Calculated properties

GaVZr in P4/nmm, no. 129 by revTPSS -> density of states within about 0.2 eV of the Fermi energy 0.923 states/eV per atom
LaNiPtZn in R3m, no. 160 by PBEsol -> density of states within about 0.2 eV of the Fermi energy 0.509 states/eV per atom, average Fermi velocity 4.181 10⁵ m/s, polarization-averaged intraband plasma energy 4.170 eV, intraband plasma frequency ω<sub>p</sub> (E ∥ ab) 4.588 eV, unscreened plasma frequency along c 3.174 eV, ρ × λ (directional average) 15.03 10⁻¹⁶ Ω m²
Ag<sub>2</sub>Ba<sub>2</sub>CoO<sub>2</sub>Se<sub>2</sub> in I4/mmm, no. 139 by r²SCAN (remark: doubtful: it relaxed to a cell whose proportions differ from the given one's by over 8%) -> density of states within about 0.2 eV of the Fermi energy 0.053 states/eV per atom, electron spin polarization in an energy window around E<sub>F</sub> -24.35 %, largest atomic spin magnetic moment 2.537 μB [lab value: ordered moment = 3.97 μB (for Co, 5 K, powder neutron diffraction)]
Ba<sub>2</sub>Ga in I4/mcm, no. 140 by LDA -> density of states within about 0.2 eV of the Fermi energy 1.068 states/eV per atom
CaCd<sub>2</sub>La in Fm-3m, no. 225 by optB88-vdW -> density of states within about 0.2 eV of the Fermi energy 0.727 states/eV per atom, average Fermi velocity 4.620 10⁵ m/s
AgO<sub>2</sub>Sr in P4/mmm, no. 123 by HSE06 -> density of states within about 0.2 eV of the Fermi energy 0.127 states/eV per atom, VRH shear modulus G 51.00 GPa, E<sub>VRH</sub> 131.2 GPa, elastic stiffness c11 269.2 GPa, elastic stiffness c12 113.5 GPa, elastic stiffness c13 24.41 GPa
AsHfPTi in P-6m2, no. 187 by PBEsol -> density of states within about 0.2 eV of the Fermi energy 0.295 states/eV per atom, VRH shear modulus G 87.88 GPa, E<sub>VRH</sub> 218.7 GPa, elastic stiffness c11 219.8 GPa, elastic stiffness c12 92.21 GPa, elastic stiffness c13 104.5 GPa
AuC<sub>2</sub>SnTi<sub>4</sub> in P-6m2, no. 187 by HSE06 -> density of states within about 0.2 eV of the Fermi energy 0.407 states/eV per atom